{"compound": "Rh-Cu compound RhCu2", "space_group": "P-3m1", "method": "HSE", "V/N [A^3/atom]": 12.6}
{"compound": "HP-Bi2O3", "space_group": "P31c", "method": "OFR2", "V/N [A^3/atom]": 15.5, "experiment": "Bi2O3 (P-421c): volume = 16.91 Å³/atom (diffraction)"}
{"compound": "Sc-Pd-Al compound ScPd5Al4", "space_group": "P4/mmm", "method": "r²SCAN", "V/N [A^3/atom]": 14.9}
{"compound": "Pb4 S3 Se1 Sn1 Te1", "space_group": "Imm2", "method": "PET-OMat-S (machine-learned potential)", "V/N [A^3/atom]": 29.1}
{"compound": "vanadium molybdenum niobium sulfide (VMoNbS6)", "space_group": "Cm", "system": "biaxially strained by -1% in the (001) plane", "method": "LDA", "V/N [A^3/atom]": 16.5}
{"compound": "tantalum niobium telluride (TaNb5Te6)", "space_group": "P-62m", "method": "GGA-PBEsol", "V/N [A^3/atom]": 21.0}
{"compound": "Be3ZnSe4", "space_group": "P-43m", "system": "at 7.5 GPa", "method": "optB88-vdW", "V/N [A^3/atom]": 17.3}
{"compound": "O1 S1 Y1", "space_group": "Cmce", "method": "PET-MAD-S 1.6+D3(BJ) (machine-learned potential)", "V/N [A^3/atom]": 16.3}
{"compound": "MgGeAsP", "space_group": "I212121", "method": "GGA-PBEsol", "V/N [A^3/atom]": 23.2}
{"compound": "Nb-Co-Pd compound NbCoPd", "space_group": "Imm2", "method": "r²SCAN", "V/N [A^3/atom]": 14.4}
{"compound": "francium gold sulfide (FrAu3S2)", "space_group": "P-3m1", "method": "GGA-PBEsol", "V/N [A^3/atom]": 29.4}
{"compound": "niobium vanadium zinc carbide (Nb3VZn2C2)", "space_group": "P3m1", "method": "TPSS", "V/N [A^3/atom]": 14.0}
{"compound": "coesite (SiO2)", "method": "r²SCAN", "V/N [A^3/atom]": 11.5, "experiment": "volume = 12.71 Å³/atom (diffraction)"}
{"compound": "Bi1 Cd1 Ge1 P1", "space_group": "I212121", "method": "optB88-vdW", "V/N [A^3/atom]": 28.9}
{"compound": "TeCl3", "space_group": "Cm", "system": "at 4 GPa", "method": "HSE06+D3", "V/N [A^3/atom]": 25.1}
{"compound": "Nb-W compound NbW", "space_group": "Fd-3m", "system": "under uniaxial strain of -3% in the [001] direction", "method": "rSCAN", "V/N [A^3/atom]": 16.5}
{"compound": "Ta-Nb-Bi compound Ta4NbBi", "space_group": "Amm2", "method": "HSE", "V/N [A^3/atom]": 18.8}
{"compound": "Ti-Ga compound Ti3Ga", "space_group": "Pm-3n", "method": "PET-OMAD-S (machine-learned potential)", "V/N [A^3/atom]": 15.6, "experiment": "Ti3Ga (P63/mmc): volume = 16.54 Å³/atom (diffraction)"}
{"compound": "Ag-Cu-Ga compound AgCuGa4", "space_group": "P4/mmm", "method": "vdW-DF-cx", "V/N [A^3/atom]": 17.4}
{"compound": "Ca1 H1 P1 Zn1", "space_group": "R-3m", "method": "GGA-PBEsol", "V/N [A^3/atom]": 16.1}
{"compound": "TaGe2", "space_group": "P4/nmm", "method": "r²SCAN", "V/N [A^3/atom]": 16.9, "experiment": "TaGe2 (P6222): volume = 15.79 Å³/atom (diffraction)"}
{"compound": "Hf4 S3 Se4 Te1", "space_group": "P3m1", "method": "rVV10", "V/N [A^3/atom]": 25.7}
{"compound": "sodium silver lithium antimonide (NaAgLiSb)", "space_group": "P63mc", "system": "biaxially strained by +0.5% in the (0001) plane", "method": "PET-OMat-S (machine-learned potential)", "V/N [A^3/atom]": 22.6}
{"compound": "ordered Sc0.8In0.2N", "space_group": "I4/m", "method": "GGA-PBEsol", "V/N [A^3/atom]": 11.4}
{"compound": "monoclinic Cu2GeS3", "system": "under uniaxial strain of -0.8% in the [001] direction", "method": "r2SCAN+D3(BJ)", "V/N [A^3/atom]": 17.9}
{"compound": "tin fluoride (SnF3)", "space_group": "C2/m", "method": "rVV10", "V/N [A^3/atom]": 13.4}
{"compound": "wurtzite GaN", "space_group": "P63mc", "system": "+1% biaxial strain in the (10-10) plane", "method": "r²SCAN", "V/N [A^3/atom]": 11.6, "experiment": "unstrained GaN (P63mc): volume = 11.52 Å³/atom (diffraction)"}
{"compound": "Cu7Si", "space_group": "Fm-3m", "method": "HSE", "V/N [A^3/atom]": 11.9}
{"compound": "211 MAX phase Ta2AlC", "method": "LDA", "V/N [A^3/atom]": 13.9}
{"compound": "rubidium gallium hydride (RbGaH)", "space_group": "R-3m", "method": "r²SCAN", "V/N [A^3/atom]": 24.0}
{"compound": "potassium magnesium copper selenide (KMgCuSe2)", "space_group": "P2/c", "system": "P = 4 GPa", "method": "r2SCAN+SOC", "V/N [A^3/atom]": 22.9}
{"compound": "Br2 H1 Lu1", "space_group": "P63/mmc", "method": "BEEF-vdW", "V/N [A^3/atom]": 22.9}